We ran r2SCAN on In₃NiSc₄ [P4/mmm, no. 123] (spins ferromagnetic) and found that its lattice constant a is 3.217 Å, its lattice constant c is 15.99 Å, its density is 5.849 g/cm³ and its mean distance to the nearest neighbour is 2.979 Å.

Measurements on Ni2V (Immm) find a = 2.559, b = 3.549, c = 7.641 Å (diffraction, on the paper's own axes). When Pt2Mo-type Ni₂V (+3.6% biaxial strain in the (001) plane) is calculated with r2SCAN, the lattice constant a is 2.593 Å, the lattice constant b is 3.658 Å, the lattice constant c is 7.361 Å, the density is 8.007 g/cm³, the mean distance to the nearest neighbour is 2.432 Å and the shortest distance from Ni to its first shell of neighbours is 2.432 Å.

We ran PBEsol on MgZnPb4Sn2Se4S4 [Pm] (at 8 GPa) and found that its lattice constant a is 6.929 Å, its lattice constant b is 3.897 Å, its lattice constant c is 13.13 Å, its density is 7.641 g/cm³, its mean distance to the nearest neighbour is 2.664 Å and its shortest distance from Se to its first shell of neighbours is 2.664 Å.

When LaRhGa [P-62m] is calculated with PBEsol, the lattice constant a is 7.072 Å, the lattice constant c is 4.164 Å, the density is 8.606 g/cm³ and the mean distance to the nearest neighbour is 2.784 Å.

When AlMn₃V₂ [Cmmm, no. 65] is calculated with r2SCAN (remark: doubtful), the lattice constant a is 4.246 Å, the lattice constant b is 12.74 Å, the lattice constant c is 3.044 Å, the density is 5.924 g/cm³ and the mean distance to the nearest neighbour is 2.592 Å.

In experiments on BaIrIn2 (Cmcm), a = 4.433, b = 11.513, c = 8.06 Å (diffraction, on the paper's own axes). When BaIrIn2 [Cmcm] (-1% biaxial strain in the (001) plane) is calculated with r2SCAN, the lattice constant a is 4.444 Å, the lattice constant b is 11.52 Å, the lattice constant c is 8.143 Å, the density is 8.908 g/cm³, the mean distance to the nearest neighbour is 2.878 Å and the shortest distance from In to its first shell of neighbours is 2.797 Å.

We ran HSE06 on CdPb₂S₂Se [Imm2, no. 44] and found that its lattice constant a is 4.095 Å, its lattice constant b is 6.003 Å, its lattice constant c is 12.44 Å, its density is 7.275 g/cm³ and its mean distance to the nearest neighbour is 2.810 Å.

When FeY₂O₄ [I4/mmm, no. 139] (at 2 GPa) is calculated with r2SCAN, the lattice constant a is 3.717 Å, the lattice constant c is 12.11 Å, the density is 5.908 g/cm³, the mean distance to the nearest neighbour is 2.021 Å, the shortest distance from O to its first shell of neighbours is 1.859 Å and the longest distance from O to its first shell of neighbours is 2.230 Å.

We ran r2SCAN+D3(BJ) on C18H12N2O2 [C2] and found that its lattice constant a is 15.60 Å, its lattice constant b is 7.963 Å, its lattice constant c is 5.399 Å, its density is 1.431 g/cm³, its mean distance to the nearest neighbour is 1.163 Å and its β of the conventional cell is 93.79 °.

When V2MoO8 (Cmm2) is measured, a = 3.62, b = 19.4, c = 4.13 Å (diffraction, on the paper's own axes). We ran r2SCAN on V2MoO8 [Cmm2] (-1.5% uniaxial strain along [100]) and found that its lattice constant a is 3.600 Å, its lattice constant b is 19.30 Å, its lattice constant c is 4.110 Å, its density is 3.789 g/cm³, its mean distance to the nearest neighbour is 1.723 Å and its shortest distance from Mo to its first shell of neighbours is 1.698 Å.

We ran r2SCAN on Ni₂Mg₂Si₃ [C2/m, no. 12] (at 8 GPa) and found that its lattice constant a is 8.955 Å, its lattice constant b is 3.713 Å, its lattice constant c is 6.141 Å, its density is 4.537 g/cm³, its mean distance to the nearest neighbour is 2.337 Å and its shortest distance from Si to its first shell of neighbours is 2.264 Å.

We ran r2SCAN on Al₃Mo₂ [I4/mmm, no. 139] (+1.2% biaxial strain in the (001) plane) and found that its lattice constant a is 3.367 Å, its lattice constant c is 13.66 Å, its density is 5.853 g/cm³, its mean distance to the nearest neighbour is 2.613 Å, its shortest distance from Al to its first shell of neighbours is 2.679 Å and its longest distance from Al to its first shell of neighbours is 2.894 Å.